First-principles data

compound	symmetry	system	method	remark	result	expt.
PSeCl	#11	-	HSEsol	-	theoretical direct gap Eg,dir 0.982 eV; median optical excitation energy 4.181 eV	-
ordered Cd0.8Hg0.2S0.8Te0.2	#44	-	Stillinger-Weber (force field)	-	Hill-averaged shear modulus GH 31.10 GPa; E_VRH 79.21 GPa; Poisson's ratio from the Hill-averaged bulk and shear moduli 0.274; speed of sound (longitudinal, polycrystalline) 4.194 km s⁻¹; transverse acoustic velocity vT in polycrystalline form 2.341 km s⁻¹; Debye temperature derived from elastic moduli 260.2 K	-
V2GaS4	#227	-	MACE-MPA-0 (machine-learned potential)	not the ground state	speed of sound (longitudinal, polycrystalline) 5.720 km s⁻¹; transverse acoustic velocity vT in polycrystalline form 2.966 km s⁻¹; Debye temperature derived from elastic moduli 375.5 K	-
NaGaAsH	#186	-	DFT (r2SCAN)	-	C13 17.08 GPa; C33 43.76 GPa; C44 21.00 GPa; Poisson's ratio from the Hill-averaged bulk and shear moduli 0.214; speed of sound (longitudinal, polycrystalline) 4.470 km s⁻¹; transverse acoustic velocity vT in polycrystalline form 2.696 km s⁻¹	-
cubic Laves phase HfCo2	-	-	DFT (r2SCAN)	-	density of states within about 0.2 eV of the Fermi energy 0.490 states/eV per atom; spin polarization P close to the Fermi level -2.49 %; Hill-averaged shear modulus GH 90.87 GPa; E_VRH 234.1 GPa; C11 280.9 GPa; C12 136.0 GPa	C11 256 GPa
C8H32N4O16P4	#82	-	r²SCAN+D3(BJ)	-	electron effective mass m* 1.03 m₀	-
Mg2PbZnTe4	#6	+0.5% uniaxial strain along [100]	evGW0@r²SCAN	-	optical absorption threshold at 10 per micron 2.843 eV; spectral reflectance at 589 nm 23.91 %; RI at 589 nm 2.913; k (589 nm) 0.000; RI at 193 nm 1.936; k (193 nm) 2.092	-
CH3Cl	Cmc21	at 4.5 GPa	optB88-vdW	-	cell volume per atom 9.3 Å^3/atom	-
ordered Mg0.6Hg0.4S	#119	-	PET-MAD-S 1.6 (machine-learned potential)	-	C44 26.91 GPa; Poisson's ratio from the Hill-averaged bulk and shear moduli 0.358; speed of sound (longitudinal, polycrystalline) 4.280 km s⁻¹; transverse acoustic velocity vT in polycrystalline form 2.010 km s⁻¹; Debye temperature derived from elastic moduli 233.4 K	-
TaWMo2S8	#156	-	rVV10	-	ΔHf -0.99 eV per atom	-
β-Sn	-	-1.2% uniaxial strain along [001]	DFT (r2SCAN)	-	unit-cell edge length a 5.884 angstrom; cell parameter along the c axis 3.177 angstrom; crystal density 7.169 g/cm³; nearest-neighbor distance averaged over all atoms 3.047 angstrom; shortest Sn–neighbor distance in the first coordination shell 3.047 angstrom; longest center-to-vertex distance in the Sn coordination polyhedron 3.177 angstrom	unstrained Sn (A5, I41/amd): density 7.3 g/cm³ (298 K); unstrained Sn (tetragonal, I41/amd): a = 5.832, c = 3.182 Å (powder, 298 K, X-ray diffraction)
ordered Ga0.75Al0.25N	#156	+0.8% uniaxial strain along [0001]	DFT (r2SCAN)	-	average Poisson strain -0.148 %	-
ordered AlP0.5As0.375Sb0.125	#156	-	r²SCANh	-	theoretical E_gap 1.09 eV	-
Mg3Y2LuN3O3	#12	-	DFT (r2SCAN)	doubtful	mh* (harmonic average over directions) 0.346 m₀	-
WIn8	I4/mmm	-	r²SCAN+SOC	doubtful: it includes the strain energy of another functional's geometry	ΔHf 0.33 eV per atom	-
Hf2TiFe4Ge4	#71	-	DFT (PBEsol)	-	crystal density 9.704 g/cm³; nearest-neighbor distance averaged over all atoms 2.448 angstrom; unit-cell edge length a 3.828 angstrom; length of lattice vector b 6.482 angstrom; cell parameter along the c axis 12.67 angstrom; ⟨dNN⟩ (Ti site, 6-fold coordination) 2.691 angstrom	-
Co2Ni3Pt5Cu6	P1	P1 order with 62% unlike pairs	hybrid DFT (HSE06)	doubtful: it includes the strain energy of another functional's geometry	relative energy taking the P1 atomic ordering with 59% unlike-species pairs as zero 9.625 meV/atom	-
Ca2Co2SiN	Immm	-1.5% biaxial strain in the (010) plane	MACE-MPA-0 (machine-learned potential)	-	cell volume per atom 15.9 Å^3/atom	-
CrCo	#62	at 10 GPa	DFT (PBEsol)	-	cell volume per atom 10.2 Å^3/atom	-
SrSbAsO6	#149	+4.5% shear strain between [1-100] and [0001]	DD-RSH-CAM	-	theoretical direct gap Eg,dir 6.982 eV; median optical excitation energy 13.93 eV	-
Ba2CrNbO6	Fm-3m	-	TASK	not the ground state	theoretical E_gap 1.86 eV	-
Ga3B2P2Sb3	#119	-	SevenNet-l3i5 (machine-learned potential)	doubtful: it relaxed to a cell whose proportions differ from the given one's by over 8%	Hill-averaged shear modulus GH 26.28 GPa; E_VRH 67.04 GPa; C11 75.13 GPa; C12 22.25 GPa; C13 43.69 GPa; C33 92.33 GPa	-
HoNiBi	F-43m	-	DFT (r2SCAN)	-	density of states within about 0.2 eV of the Fermi energy 2.603 states/eV per atom; mean Fermi speed 0.745 10⁵ m/s; spin polarization P close to the Fermi level -86.55 %; largest local magnetic moment (spin contribution) 3.684 Bohr magnetons	-
HfTiVN4	#36	-	DFT (r2SCAN)	-	crystal density 7.911 g/cm³; nearest-neighbor distance averaged over all atoms 1.978 angstrom; unit-cell edge length a 2.932 angstrom; length of lattice vector b 9.614 angstrom; cell parameter along the c axis 9.929 angstrom; ⟨dNN⟩ (Hf site, 6-fold coordination) 2.204 angstrom	-
CrRh3	Pm-3m	+1.2% uniaxial strain along [111]	SevenNet-0 (machine-learned potential)	-	cell volume per atom 13.9 Å^3/atom	-
ZrNbGe	#139	-	MACE-MPA-0 (machine-learned potential)	-	cell volume per atom 18.8 Å^3/atom	-
Ba4SbTe2I	I4/mmm	-	DFT (LDA)	-	theoretical E_gap 0.58 eV	-
Nb7Ni	#229	-	r²SCAN+rVV10	-	density of states within about 0.2 eV of the Fermi energy 0.935 states/eV per atom	-
L10 CoPt	P4/mmm	spins parallel	SOGGA	-	net magnetic moment μ 1.10 μB/atom	CoPt (P4/mmm): net moment 1.2 μB/atom
Pt2Al3	#194	at 3 GPa	LAK	-	density of states within about 0.2 eV of the Fermi energy 0.387 states/eV per atom	-
GaBN2	#156	+2% biaxial strain in the (0001) plane, other dimensions held	DFT (LDA)	-	theoretical direct gap Eg,dir 3.358 eV	-
alpha-AgSbS2	#15	-2.4% biaxial strain in the (100) plane	DFT (r2SCAN)	-	cell volume per atom 23.6 Å^3/atom	unstrained AgSbS2 (C2/c): volume 23.17 Å³/atom (diffraction)